trigonal ordered Sn1.5Ge0.5C in No. 156, (11-20) surface plane, 5.7 Å film by PET-OMAD-S (machine-learned potential) → surface energy per unit area 0.6 J m-2
tetragonal PbSnO2 in No. 99 by r2SCAN+rVV10 → calculated band gap 0.9 eV
tetragonal gallium bismuthide (GaBi) in No. 129 by PBE → enthalpy of formation 0.0 eV per atom
cubic copper monoselenide (CuSe) in No. 216, (110) surface plane, 7.6 Å film by PBEsol → work function 5.6 eV
rhombohedral ordered In0.5Ga0.5P in No. 160, lead replacing indium (PbIn) (site 1 of 2), 1 in 8 by LDA (remark: doubtful: it includes the strain energy of another functional's geometry) → substitution energy E_sub 1.5 eV
trigonal CaZn2Sb2 in No. 164, (11-20) surface plane, 4.4 Å film by PBEsol → ionization energy 4.6 eV
chernovite (yttrium arsenate), (110) surface plane, 7.5 Å film by PBEsol → surface energy per unit area 0.9 J m-2
PdNi4 in C2/m by EAM (force field) (remark: without LO-TO splitting) → highest-frequency Γ mode without LO–TO splitting 279 1/cm
TaTiAl6 in P-6m2 by PBEsol → lattice constant a 5.567 Å, c lattice constant 4.675 Å
1T-SnSSe, freestanding sheet, 2 layers by HSE06@PBE (remark: doubtful) → ionization energy 6.8 eV
ferroelectric LN in No. 161 by PBEsol → lattice constant a 5.134 Å, c lattice constant 13.83 Å; vs lab value: a = 5.15, c = 13.863 Å (ferroelectric, single crystal, 298 K)
orthorhombic ordered In0.5Ga0.25Al0.25As in No. 25, cadmium replacing gallium (CdGa), 1 in 4 by LDA (remark: doubtful) → average of the 4 shortest interatomic distances from the doping site 2.571 Å
ScAuGa in P63mc, (11-20) surface, 8.9 Å film by r2SCAN → work function 4.4 eV
trigonal ordered Mg0.5Cd0.5Te in No. 156, (11-20) surface plane, 4.6 Å film by HSE06@PBE → E_vac − E_CBM 3.0 eV
rhombohedral Bi2Te2Se in No. 166, freestanding sheet, 1 layer by r2SCAN+D3(BJ) → calculated minimum direct band gap 1.501 eV; vs lab value: bulk Bi2Te2Se (kawazulite, rhombohedral tetradymite-type, R-3m): band gap = 0.3 eV (single crystal, 295 K, infrared reflectance with Kramers-Kronig analysis)
orthorhombic K2MnS2 in No. 72 by PBE (remark: not the ground state) → largest local spin magnetic moment μ_spin 4.061 μB; vs lab value: ordered moment = 2.279 μB (orthorhombic K2MnS2 type, single crystal, for Mn, 4 K, single-crystal neutron diffraction)
ZrAsPS6 in Pm by PBE → B0 17 GPa
cubic ordered Fe3Zn0.5Hg0.5C in No. 225 by MACE-MPA-0 (machine-learned potential) → average volume per atom 11 Å³ per atom
rhombohedral ordered Sn0.375Ge0.125Si0.5C in No. 160 by PBEsol → hole effective mass mh* harmonically averaged over directions 0.451 m_0, mixing enthalpy with respect to R3m SnSiC2 and R3m GeSiC2 13.84 meV/atom
MgSiAs2 in Pna21, (010) surface, 12.6 Å film by PBE → E_vac − E_CBM 4.0 eV
tetragonal MgPb in No. 123, (110) surface plane, 7.8 Å film by PBE → surface energy per unit area 0.4 J m-2
EuGe2-type calcium disilicide, neutral calcium-site vacancy (VCa), 27-atom cell by PBEsol → DOS near EF (about ±0.4 eV) 0.249 states/eV per atom
monoclinic CdSnI3Br in No. 8, freestanding sheet, 2 layers by rev-vdW-DF2 → calculated band gap 1.7 eV
alpha-tantalum hemicarbide, (10-10) surface plane, 10.8 Å film by PET-MAD-S 1.6 (machine-learned potential) → surface energy per unit area 3.8 J m-2
monoclinic YScTaNbO8 in No. 3 by WC (remark: doubtful: it includes the strain energy of another functional's geometry) → enthalpy of formation -3.2 eV per atom
AuIn2Ag2 in Fmm2 by PET-OMAD-S (machine-learned potential) → average volume per atom 19 Å³ per atom
orthorhombic stannous oxide (SnO) in No. 31, freestanding sheet, 3 layers by HSE06@PBE → E_vac − E_CBM 3.1 eV; vs lab value: SnO (P4/nmm): electron affinity = 3.8 eV (printed film about 4 nm thick, UPS)
trigonal ordered Sn0.125Ge0.625Si0.25 in No. 156 by PBEsol → DOS near EF (about ±0.4 eV) 0.076 states/eV per atom
monoclinic CoCu5 in No. 10, (001) surface plane, 18.5 Å film by PBEsol → DOS near EF (about ±0.2 eV) 0.649 states/eV per atom, spin polarisation in the vicinity of the Fermi level -45.81 %, largest local spin magnetic moment μ_spin 1.373 μB
monoclinic ordered MoS0.5Se1.5 in No. 10, freestanding sheet, 1 layer by PBE (remark: doubtful) → ionization energy 5.2 eV
Sc3AlN4 in R-3m, Pb substituting for Sc (site 1 of 2), 1 in 12 by r2SCAN → substitution energy E_sub 8.0 eV
cubic Ca6HfO8 in No. 225, neutral native oxygen interstitial (O_i), 30-atom cell, from the pure elements by PBEsol → E_form 0.8 eV